Calculated properties

## KCaAs [P4/nmm, No. 129]
r2SCAN results
volume: 33.4 Å3/atom

## Mg2CaI6 [C2/m, No. 12]
r²SCAN+D4 results
volume: 37.2 Å3/atom

## Hf2ZrN [Cmmm, No. 65]
vdW-DF results
volume: 18.2 Å3/atom

## Kr [Pm-3n, No. 223]
r²SCAN+D3(BJ) results
volume: 49.4 Å3/atom

## Ca3Cd2Cu2As4 [P-3m1, No. 164]
HISS results
volume: 21.8 Å3/atom

## ordered Mg0.5Cd0.5O [I-42d, No. 122], at 12 GPa
r2SCAN results
volume: 11.7 Å3/atom

## Mn2Al [I4/mcm]
PET-OMat-S (machine-learned potential) results
remark: not the ground state
volume: 13.0 Å3/atom

## RhNiSi2 [P4mm, No. 99]
r2SCAN results
volume: 12.4 Å3/atom

## LiNbO2 [P63/mmc, No. 194]
SOGGA results
volume: 9.3 Å3/atom
measured: volume = 9.66 Å³/atom (diffraction)

## LaYAgZn [F-43m, No. 216]
r2SCAN results
volume: 25.4 Å3/atom

## Sc6ZnHg2Al3 [Cmmm, No. 65]
SOGGA results
volume: 19.4 Å3/atom

## ZrNbCGe [P-3m1, No. 164]
LDA results
volume: 14.9 Å3/atom

## CaZn2 [Imma]
r2SCAN results
volume: 20.6 Å3/atom

## Ta3Cu2 [I4/mmm], at 4 GPa
AM05 results
volume: 15.0 Å3/atom

## zincblende MgTe
r2SCAN results
volume: 33.8 Å3/atom
measured: MgTe (P63mc): volume = 32.42 Å³/atom (diffraction)

## infinite-layer CaCuO2, +2% uniaxial strain along [100]
SevenNet-0 (machine-learned potential) results
volume: 12.1 Å3/atom

## KInS2 [R-3m, No. 166]
HSE06 results
volume: 24.0 Å3/atom
measured: KInS2 (C2/c): volume = 27.91 Å³/atom (diffraction)

## Sr2Li2SiGe [P4mm]
LDA results
volume: 22.8 Å3/atom

## alpha-quartz SiO2 [P3221, No. 154], +1% uniaxial strain along [0001]
LDA results
volume: 12.2 Å3/atom
measured: unstrained SiO2 (P3121): volume = 12.58 Å³/atom (diffraction)

## CdIr3 [Imm2, No. 44]
HSE06 results
volume: 15.0 Å3/atom

## TaMo7 [Im-3m, No. 229]
r²SCAN-L results
volume: 16.1 Å3/atom

## L12 CrPd3, -1.5% uniaxial strain along [001]
MS0 results
volume: 14.3 Å3/atom

## Hf2TiTe6 [C2/m, No. 12]
rVV10 results
volume: 30.3 Å3/atom

## Mg4RhAg [P4/mmm, No. 123]
HSE06 results
volume: 18.1 Å3/atom